{"compound": "MoIn₂O₆", "space_group": "P4₂/mnm, no. 136", "method": "HSE", "calculated band gap [eV]": 2.4}
{"compound": "YTlTe₂(0001) surface", "space_group": "R-3m, no. 166", "method": "r2SCAN+rVV10", "surface energy per unit area [J/m²]": 0.3}
{"compound": "CuAuAl2O4", "space_group": "P-6m2", "method": "r²SCAN", "r2SCAN high-frequency relative permittivity": 6.51}
{"compound": "Ga₂Ca₃N₄", "space_group": "C2/c, no. 15", "method": "r2SCAN+rVV10", "volume [Å3/atom]": 14}
{"compound": "Ga₅Ba₆N", "space_group": "R-3c, no. 167", "method": "r²SCAN", "heat of formation [eV/atom]": -0.6}
{"compound": "Sn₆Ru₄Ba(111) surface", "space_group": "I-42m, no. 121", "method": "RPBE", "surface energy per unit area [J/m²]": 0.9}
{"compound": "ordered InAs₀.₂₅P₀.₇₅", "space_group": "Amm2, no. 38", "method": "r²SCAN", "r2SCAN high-frequency relative permittivity": 10.26}
{"compound": "Ba₃BO₃As(10-12) surface", "space_group": "P6₃/mmc, no. 194", "method": "r²SCAN", "surface energy per unit area [J/m²]": 0.7}
{"compound": "zircon gadolinium vanadate(100) surface", "method": "r2SCAN+U", "surface energy per unit area [J/m²]": 0.6}
{"compound": "Ta4CoBe", "space_group": "P4/mcc", "system": "(101) surface, no spin", "method": "r²SCAN", "WF [eV]": 4.2}
{"compound": "Li12Fe4NbO3(HPO4)3(PO4)4(OH)", "space_group": "P1", "method": "r2SCAN+U", "remark": "the magnetic order is undecided", "net magnetization [μB/atom]": 0.0}
{"compound": "HfSc₄N₄", "space_group": "R-3m, no. 166", "method": "GGA-PBEsol", "net magnetization [μB/atom]": 0.0}
{"compound": "Ni₄Co₄Fe(110) surface", "space_group": "I4/mmm, no. 139", "method": "r²SCAN", "surface energy per unit area [J/m²]": 2.5}
{"compound": "ε-VO(PO4)", "space_group": "Cc", "system": "Si on P's site", "method": "the study of a defect (r2SCAN, against HSE06's band edges, with one trapped carrier's self-interaction removed)", "defect formation energy E_f (EF at midgap, most favorable chemical potentials) [eV]": 1.79}
{"compound": "V₂TiN", "space_group": "P4/nmm, no. 129", "method": "r²SCAN", "volume [Å3/atom]": 12}
{"compound": "Sr3Bi5", "space_group": "Fdd2", "method": "RPBE", "E_ads(O) from RPBE [eV]": -0.09, "CO adsorption energy using the revised PBE functional of Hammer, Hansen and Nørskov [eV]": -0.33, "RPBE-calculated ΔE_ads(O) − ΔE_ads(CO) [eV]": 0.24}
{"compound": "Bi8Se3", "space_group": "R-3m", "method": "rev-vdW-DF2", "volume [Å3/atom]": 32}
{"compound": "fergusonite lanthanum niobate", "method": "r²SCAN", "electronic part of the relative permittivity (εel)": 4.42, "frequency of the lowest-lying optic mode at the zone centre [cm-1]": 95, "highest optical phonon frequency for q → 0 including the nonanalytic term [cm-1]": 825}
{"compound": "PdNb₃(310) surface", "space_group": "Pm-3n, no. 223", "method": "r²SCAN", "WF [eV]": 4.0}
{"compound": "WZrSi", "space_group": "Pnma, no. 62", "method": "phonons alone in r2SCAN, at 300 K", "mean free path of conduction electrons at 300 K with the r2SCAN meta-GGA [nm]": 7.4}
{"compound": "CaNbO3", "space_group": "Pnma", "method": "r2SCAN+rVV10", "B0 [GPa]": 183}
{"compound": "Lu2ZrO5", "space_group": "Cmcm", "method": "r²SCAN", "elongation of the Wulff shape": 1.11, "degree of flatness of the equilibrium particle shape": 1.17, "fraction of the Wulff shape covered by the predominant {hkl} family [%]": 46, "Wulff-averaged surface energy [J/m²]": 1.08, "formation energy ΔEf for a 5 nm crystallite [eV/atom]": -3.654, "sphericity of the Wulff shape": 0.87}
{"compound": "orthorhombic Cu₅CsS₃", "method": "HSE", "calculated Eg (direct) [eV]": 1.24, "calculated band gap in the presence of spin-orbit coupling [eV]": 1.18, "observed": "band gap = 1.41 eV (UV-vis diffuse reflectance)"}
{"compound": "rock-salt GeSe", "space_group": "Fm-3m", "method": "r2SCANh", "net magnetization [μB/atom]": 0.0}
{"compound": "Mn₂TmO₆", "space_group": "P-31m, no. 162", "method": "r2SCAN+U", "heat of formation [eV/atom]": -2.3}
{"compound": "HfZrN2", "space_group": "R-3m", "system": "interstitial Cl", "method": "r²SCAN", "remark": "with one N atom pushed out of its site", "ΔV on adding one Cl atom [Å3]": 24.0}
{"compound": "bcc vanadium", "method": "r²SCAN", "density ρ [g/cm3]": 6.38, "ΔE vs. competing phases [meV per atom]": 0, "E_coh [eV/atom]": 4.67, "N(EF) [per eV per atom]": 1.67, "observed": "density = 6100 kg/m³ (at STP), cohesive energy = 5.33 eV per atom (sublimation energy)"}
{"compound": "Ag2HgSnTe3S", "space_group": "Cm", "system": "(110) surface", "method": "r2SCAN+rVV10", "surface energy per unit area [J/m²]": 0.4}
{"compound": "InGeTe3", "space_group": "P-31m", "method": "r2SCAN+rVV10", "volume [Å3/atom]": 32}
{"compound": "HfGe₂O₆", "space_group": "C2/c, no. 15", "method": "r2SCAN+rVV10", "heat of formation [eV/atom]": -2.5}
{"compound": "Pd₄Fe₃", "space_group": "I4/mmm, no. 139", "method": "r²SCAN", "Wulff-averaged surface energy [J/m²]": 1.73, "fraction of the Wulff shape covered by the predominant {hkl} family [%]": 37, "degree of flatness of the equilibrium particle shape": 1.22, "elongation of the Wulff shape": 1, "sphericity of the Wulff shape": 0.95, "formation energy ΔEf for a 5 nm crystallite [eV/atom]": 0.056}
{"compound": "Ba₅OS₄", "space_group": "I4, no. 79", "method": "HSE", "calculated Eg (direct) [eV]": 3.34, "calculated band gap in the presence of spin-orbit coupling [eV]": 3.20}